Within DFT-HSE06, Sr₃Ga₃SbSi₂O₁₄ in P321 is found to have a computed band gap of 5.51 eV.
Within DFT-HSE06, ordered Mg₀.₇₅Zn₀.₂₅S in Pm3̄m is found to have a computed band gap of 1.19 eV.
Within r2SCAN+rVV10, Ti3Mo2Si3 in P63/mcm is found to have a computed band gap of 0.00 eV.
Within DFT-PBEsol, a (110) slab of Fe₅AlSi₄ in P4/mmm (non-spin-polarized) is found to have a surface energy of 2.34 J/m2.
ordered Cd₀.₁₂₅Zn₀.₈₇₅PSeS₂ in C2 was studied in r2SCAN+D4, where its net magnetic moment equals 0.00 μB/atom.
Y₂S₃ in R3̄m was studied in DFT-HSE06, where its computed least direct gap equals 3.63 eV. In the lab, Y2S3 (monoclinic, P21/m) shows a band gap of 2.58 eV.
VPt₈ in I4/mmm was studied in r2SCAN+rVV10, where its share of the equilibrium shape on {001} equals 6.4 %.
Within r2SCAN+U, Co2As2O5 in P-1 is found to have a shear modulus of 28 GPa and a Young's modulus of 69 GPa.
A (101̄) slab of Y₅Ir₂O₁₂ in C2/m was studied in r2SCAN+rVV10, where its surface energy equals 1.50 J/m2.
Within DFT-r2SCAN, CuCdGaS3 in Cm is found to have a density of 4.58 g/cm³, an energy above competing phases of 28 meV/atom and a cohesive energy of 3.49 eV/atom.
Within DFT-r2SCAN, EuMgPd in Pnma is found to have a volume of 23.4 Å³/atom. In experiments on it, the volume is 23.96 Å³/atom (diffraction).
Within DFT-r2SCAN, AgAl7W12O48 in P1 (remark: the magnetic order is undecided) is found to have a largest atomic moment of 0.84 μB, a magnetisation of 0.02 T and a lead of parallel spins over the best other order of 0.0 meV per magnetic atom.
The (100) surface of CdP2 in Pna21 was studied in band alignment in G0W0 (on r2SCAN's bands), where its ionisation energy by G0W0 equals 5.45 eV and its electron affinity by G0W0 at the most stable face equals 3.30 eV.
cubic Sr₂Si in Fm3̄m was studied in DFT-r2SCAN, where its volume equals 37.0 Å³/atom. Experiment gives Sr2Si (Pnma) a volume of 33.35 Å³/atom (diffraction).
Within DD-RSH-CAM with spin-orbit coupling, Ag₂CdSiTe₄ in I4̄ is found to have a computed excess of the least direct gap over the band gap by DD-RSH-CAM of 0.00 eV.
Within DFT-r2SCAN, VFeSi in P6̄2m is found to have a shear modulus of 100 GPa and a Young's modulus of 253 GPa.
Within DFT-r2SCAN, a (011) slab of Zr₄AlC₂ in Cmcm is found to have a surface energy of 2.05 J/m2.
Sn₃SbAs₂ in P3̄m1 was studied in r2SCAN+rVV10, where its shear modulus equals 39 GPa and its Young's modulus equals 98 GPa.
Within r2SCAN+rVV10, SrPtIn₄ in Cmcm is found to have a net magnetic moment of 0.00 μB/atom.
Fe2Co5 in C2/m was studied in DFT-r2SCAN, where its largest atomic moment equals 3.00 μB, its magnetisation equals 2.27 T, its size of the spin polarisation at Fermi level equals 62 % and its lead of parallel spins over the best other order equals 165 meV per magnetic atom.
Within DFT-r2SCAN, AgMg₂InSe₄ in Cm is found to have a net magnetic moment of 0.00 μB/atom.
Sc6GeS5 in C2/m was studied in DFT-r2SCAN, where its formation energy equals -1.94 eV/atom.
PdRhO₂ delafossite was studied in DFT-r2SCAN, where its volume equals 12.0 Å³/atom.
A dilute V solute in NbSi in Cmcm was studied in DFT-PBEsol, where its heat of solution of V equals -0.29 eV, its heat of solution of V at saturation equals 0.53 eV and its change of volume by one atom of V equals -3.6 Å³.